According to rVV10, Ga6Se5S (space group P3m1, #156) has a calculated Eg (direct) of 0.373 eV.
According to TASK, MgInGaTe2S2 (space group P1) has a calculated energy gap of 2.65 eV.
At the MGGAC level, Al5P2AsSb2 (space group R3m, #160) shows a hole effective mass (harmonic mean over directions) of 0.356 m₀.
At the DFT (PBEsol) level, Lu4Au3Li (space group P4/mmm, #123) shows a heat of formation of -0.62 eV atom⁻¹.
At the r²SCAN+rVV10 level, KCu2VO4 (space group I-42m, #121) shows an average volume per atom of 12.4 Å^3/atom.
When AgCNS (C2/c) is measured, the volume is 18.00 Å³/atom (293 K, diffraction). At the PET-MAD-S 1.6 (machine-learned potential) level, AgCNS (space group R3m, #160) shows an average volume per atom of 23.0 Å^3/atom.
According to rigid-ion Morse (force field), Mg2ZnO3 (space group I4/mmm, #139) (uniaxial strain ε = -2.4% along [110]) has an average volume per atom of 9.3 Å^3/atom.
At the DFT (r2SCAN) level, MgY2SiO6 (space group I4/m, #87) (in the unit cell of MgLa2SiO6) shows a lowest zone-center optical phonon frequency (negative if imaginary) of -181.7 cm⁻¹, a mean electronic dielectric constant ε∞ of 4.019, an orientationally averaged refractive index in the long-wavelength limit of 2.005 and a double refraction (ne − no) of 0.100.
According to SevenNet-l3i5 (machine-learned potential), Cs2Ni4Se3S (space group Amm2, #38) (remark: doubtful: it relaxed to a cell whose proportions differ from the given one's by over 8%) has a heat of formation of -0.58 eV atom⁻¹.
According to DFT (r2SCAN), cubic double perovskite strontium aluminum niobate (uniaxial strain ε = +1.5% along [111]) has an energy relative to the unstrained structure of 2.516 meV per atom and a uniaxial stress (tension positive) of 4.549 GPa.
According to DFT (PBEsol), Nb2AlN (space group P6_3/mmc, #194) has a ρ(300 K) of 35.1 micro-ohm cm.
At the DFT (PBEsol) level, BaMg2AgAu (space group I4mm, #107) shows a ρ(300 K) of 14.4 micro-ohm cm.
According to DFT (r2SCAN), δ-AuSn (uniaxial strain ε = -0.5% along [11-20]) (remark: doubtful: the k-mesh, or the interpolation on it, may be too coarse) has an energy relative to the unstrained structure of 0.015 meV per atom and a uniaxial stress (tension positive) of -0.106 GPa.
According to DFT (r2SCAN), EuLiSF (space group P4/nmm, #129) has a bulk modulus B of 56 GPa.
According to PBEsol+DMFT, L10 CoPt (space group P4/mmm) (-1.2% uniaxial strain along [110]) has a maximum dynamically screened moment of a d shell in the paramagnetic state of 1.391 Bohr magnetons, a largest unscreened (instantaneous) d-shell local moment of 1.844 Bohr magnetons and a QP mass enhancement of 3.215.
According to DFT (PBEsol), Sn4Te5 (space group I4/m) has a C33 of 88.13 GPa, a C44 of 6.42 GPa, a Hill-averaged Poisson ratio of 0.335, a longitudinal wave velocity of the polycrystalline aggregate of 2.844 km s⁻¹, a vt (polycrystal) of 1.418 km s⁻¹ and a θD from elastic constants of 149.8 K.
As measured, InBiS3 (Pnma) has a = 9.927, b = 3.889, c = 13.222 Å (film, 500 nm, X-ray diffraction, on the paper's own axes). According to DFT (r2SCAN), InBiS3 (space group Pnma, #62) has a mass per unit volume of 5.686 g cm⁻³, a mean NN distance of 2.607 Å, an a-axis lattice constant of 9.433 Å, a cell length b of 3.927 Å, a cell parameter along the c axis of 13.25 Å and an average bond length from Bi to its 3 closest atoms of 2.661 Å.
According to DFT (PBEsol), Ca4ClF7 (space group Pm, #6) has a low-frequency dielectric constant of 8.8.
At the r²SCAN+D3(BJ) level, Sb4O2S2TeSe (space group Cm, #8) shows an average bond length from Se to its 3 closest atoms of 2.771 Å and an average bond length from Te to its 3 closest atoms of 2.938 Å.
According to DFT (PBEsol), Sc3Zr (space group P4/mmm, #123) has a C13 of 51.41 GPa, a C33 of 87.61 GPa, a C44 of 44.53 GPa, a Drude ħω_p (rms average over x, y and z) of 3.481 eV, a bare in-plane plasma frequency ωp,ab of 3.612 eV and a c-axis Drude plasma frequency of 3.203 eV.
At the HSEsol level, Ti2ZnGa (space group P4/mmm, #123) shows an average volume per atom of 15.0 Å^3/atom.
According to DFT (r2SCAN), Hf2Sn (space group Cmmm, #65) has an a-axis lattice constant of 4.473 Å, a cell length b of 14.16 Å, a cell parameter along the c axis of 4.074 Å, a mass per unit volume of 12.24 g cm⁻³ and a mean NN distance of 3.015 Å.
According to DFT (r2SCAN), TaAl (space group P6_3/mmc, #194) has an a-axis lattice constant of 2.923 Å, a cell parameter along the c axis of 9.221 Å, a mass per unit volume of 10.12 g cm⁻³ and a mean NN distance of 2.857 Å.
At the DFT (r2SCAN) level, SrCaRh4Sn4 (space group Cmmm, #65) shows a density of states within about 0.2 eV of the Fermi energy of 0.370 states/eV per atom.
At the rVV10 level, AuPS2 (space group Pm, #6) (ε_biax = -1% in the (100) plane) shows an average volume per atom of 22.5 Å^3/atom.
According to MS-PBEl, HfNbGe2 (space group Imm2, #44) has a density of states within about 0.2 eV of the Fermi energy of 0.835 states/eV per atom and a mean Fermi velocity ⟨vF⟩ of 2.501 10⁵ m/s.
At the DFT (r2SCAN) level, Cs2NaInI4 (space group P2/m) (remark: without LO-TO splitting) shows a top zone-centre optical mode of 105 cm⁻¹.
According to DFT (r2SCAN), La2YCuO6 (space group P2/m, #10) has an average bond length from La to its 6 closest atoms of 2.415 Å and an average bond length from Y to its 6 closest atoms of 2.423 Å.
According to PET-OMAD-S (machine-learned potential), AuGeSb (space group P2_13, #198) has a heat of formation of -0.06 eV atom⁻¹.
At the PET-OMat-S (machine-learned potential) level, Cu3Al2NiO6 (space group C2/m) shows a G_VRH of 79.32 GPa, a Hill-averaged Young's modulus of 203.3 GPa, a highest phonon frequency at q = 0 for the cell used in the calculation of 726.0 cm⁻¹, an excess enthalpy over a mechanical mixture of R-3m CuNiO2 and R-3m CuAlO2 of -29.14 meV per atom, a Hill-averaged Poisson ratio of 0.282 and a longitudinal wave velocity of the polycrystalline aggregate of 7.048 km s⁻¹.
At the DFT (PBEsol) level, MgLaPt (space group P4/nmm, #129) shows a C33 of 89.10 GPa, a C44 of 23.56 GPa, a Drude ħω_p (rms average over x, y and z) of 4.143 eV, a bare in-plane plasma frequency ωp,ab of 4.584 eV, a c-axis Drude plasma frequency of 3.078 eV and a directionally averaged resistivity–mean free path product of 14.04 10⁻¹⁶ Ω m².
At the DFT (PBEsol) level, Pd3TeSe5 (space group R3) shows a lowest zone-center optical phonon frequency (negative if imaginary) of 94.07 cm⁻¹.